CdMgSSe (P3m1)
functional: PBE
average volume per atom: 26.4 Å^3/atom

Cr2I2ClBr3, nanosheet, -0.5% biaxial strain in its plane
functional: HSE06
highest spin magnetic moment among all atomic sites: 3.096 μB

SrPdF4 (I4/mcm)
functional: PBEsol
remark: doubtful
directional harmonic mean hole mass ⟨1/m_h*⟩⁻¹: 4.828 m0

NiSb2F12 (P-1)
functional: HSE06
net magnetization: 0.13 μB/atom

nickel oxide (NiO) (P4_2/mmc), +2% uniaxial strain along [100]
functional: r²SCAN
lowest zone-center optical phonon frequency (negative if imaginary): 222.2 1/cm

rutile tin dioxide (P4_2/mnm)
functional: PBE+D3(BJ)
remark: doubtful: it includes the strain energy of another functional's geometry
E_f: -1.76 eV atom⁻¹
experimental value: formation enthalpy -138.8 kcal/mol (rutile)

ZrO2 (Pca21), at 7.5 GPa
functional: PBEsol
lowest zone-center optical phonon frequency (negative if imaginary): 132.7 1/cm
average ε_∞: 5.535
long-wavelength refractive index n_∞ averaged over polarisation directions: 2.353
experimental value: ZrO2 (phase not stated) at ambient pressure: electronic permittivity 4.84, refractive index 2.13

InGa3Se3S (P3m1)
functional: r2SCAN+D3(BJ)
a: 3.770 Å
lattice constant c: 16.19 Å
density: 4.942 g cm⁻³
average nearest-neighbour interatomic distance: 2.468 Å
distance from indium to the closest atom in its first coordination shell: 2.589 Å
longest In bond length in the first coordination shell: 2.611 Å

Pt5Ga3 (Cmmm), at 15 GPa
functional: MS2
density of states within about 0.2 eV of the Fermi energy: 0.328 states/eV per atom

TaNb2N3 (Cm), +1.5% biaxial strain in the (001) plane
functional: PBE
remark: doubtful
density of states within about 0.2 eV of the Fermi energy: 0.080 states/eV per atom

Ti4Mo2AlSn (R-3m)
functional: optB86b-vdW
E_f: -0.30 eV atom⁻¹

Hf3ZrO8 (P-4m2), +3% biaxial strain in the (110) plane, other dimensions held
functional: PBE
remark: doubtful
directional harmonic mean hole mass ⟨1/m_h*⟩⁻¹: 1.594 m0

CoCrV2O8 (C2/m)
functional: PBE+U
E_f: -2.08 eV atom⁻¹

RbLiTa2O6 (Pmm2), +2% uniaxial strain along [100]
functional: PBE
conduction-band effective mass: 0.50 m0

boron arsenide (BAs) (P-6m2)
functional: PBE0@PBE
computed minimum direct band gap: 1.643 eV
experimental value: BAs (zinc blende, F-43m): smallest direct gap 4.12 eV (300 K, spectroscopic ellipsometry)

KScHf2O6 (Pmm2)
functional: PBE
remark: doubtful
directional harmonic mean hole mass ⟨1/m_h*⟩⁻¹: 1.794 m0